r2SCAN predicts that ordered Cs₀.₅Rb₀.₅HCl₂ (space group I422) has an E_f of -1.4 eV atom⁻¹.

MACE-MPA-0 (machine-learned potential) predicts that MgZrO3 (space group R-3) has an E_f of -3.2 eV atom⁻¹.

MACE-MPA-0 (machine-learned potential) gives BeMnTe₂ (space group Cm) (remark: not the ground state) an E_f of -0.2 eV atom⁻¹.

r2SCAN predicts that Cu₂MnNi (space group I4̄m2) has an E_f of -0.1 eV atom⁻¹.

MACE-MPA-0 (machine-learned potential) gives LaPdSi (space group P213) an E_f of -0.9 eV atom⁻¹.

PBEsol gives Br₂Cs₂ORb₂ (space group I4/mmm) an E_f of -1.5 eV atom⁻¹.

r²SCAN+rVV10 gives NbPd₂ (space group I4/mmm) an E_f of -0.4 eV atom⁻¹.

BLYP gives CoLaN₃ (space group P1̄) (remark: doubtful: it includes the strain energy of another functional's geometry) an E_f of -0.7 eV atom⁻¹.

HSE06 predicts that ordered AgSnSi₀.₅Ge₀.₅Se₄ (space group C2) has an E_f of -0.3 eV atom⁻¹.

PET-MAD-S 1.6 (machine-learned potential) predicts that N₅Nb₂V₂ (space group Cm) has an E_f of -1.2 eV atom⁻¹.

PBEsol predicts that Mg2HfZr3N6 (space group C2/m) has an E_f of -1.7 eV atom⁻¹.

LDA gives CsI₃Zn (space group C2/m) an E_f of -1.4 eV atom⁻¹.

PBEsol predicts that Al₂SeSn (space group I4̄2d) has an E_f of -0.2 eV atom⁻¹.

PET-OMat-S (machine-learned potential) gives La2RuIr3 (space group P63/mmc) an E_f of -0.6 eV atom⁻¹.

r2SCAN gives a 2D sheet of AgGaP₂S₆ (space group C2) (1 monolayer) (remark: doubtful: it includes the strain energy of another functional's geometry) an E_f of -0.4 eV atom⁻¹.

PBEsol predicts that Br₂Cs₂I₄Th (space group I4/mmm) has an E_f of -1.7 eV atom⁻¹.

r2SCAN gives Ni₂Ta₅Ti (space group P4̄m2) an E_f of -0.1 eV atom⁻¹.

HSE06 gives ordered Sn₀.₃₁₂₅Ge₀.₃₁₂₅Si₀.₃₇₅ (space group Cm) an E_f of 0.1 eV atom⁻¹.

PBEsol predicts that CoPdNi3 (space group R3m) has an E_f of 0.1 eV atom⁻¹.

rev-vdW-DF2 gives Bi₂CaCdN₂Sr₄ (space group P4/mmm) (remark: doubtful: it includes the strain energy of another functional's geometry) an E_f of -0.9 eV atom⁻¹.

MS2 gives BaCdCs₂HgS₄ (space group Cm) (remark: doubtful: it includes the strain energy of another functional's geometry) an E_f of -1.2 eV atom⁻¹.

r2SCAN predicts that Bi2WO6 (space group C2/m) has an E_f of -1.8 eV atom⁻¹. When Bi2WO6 (Pca21) is measured, the formation enthalpy is -1441 kJ/mol (oxide-melt solution calorimetry).

LDA gives F₄OV₂ (space group C2/c) (remark: doubtful: it includes the strain energy of another functional's geometry) an E_f of -2.8 eV atom⁻¹.

PBEsol predicts that CsAlSe2 (space group C2/c) has an E_f of -1.2 eV atom⁻¹.

r2SCAN gives BaAgCuS2 (space group Cmme) an E_f of -1.1 eV atom⁻¹.

HSE06 predicts that Ca₂RaSb₂ (space group P3̄m1) has an E_f of -1.2 eV atom⁻¹.

HSE06 predicts that Sr2Au2Sb (space group P4/mbm) (remark: doubtful: it includes the strain energy of another functional's geometry) has an E_f of -0.8 eV atom⁻¹.

PET-OMAD-S (machine-learned potential) gives Ge₁₀PbS₂Se₁₀Sn (space group Cm) an E_f of -0.3 eV atom⁻¹.

rVV10 gives a 2D sheet of IrPS₃Se (space group C2/m) (1 monolayer) an E_f of -0.3 eV atom⁻¹.

HSE06 predicts that NaTeAsO5 (space group P-1) has an E_f of -1.4 eV atom⁻¹.

SevenNet-0 (machine-learned potential) predicts that ordered YCd₀.₅Mg₀.₂₅Zn₀.₂₅AsO (space group I4̄2m) has an E_f of -1.8 eV atom⁻¹.

r²SCAN+SOC gives FrZnAs (space group P-6m2) (remark: doubtful: it includes the strain energy of another functional's geometry) an E_f of -0.5 eV atom⁻¹.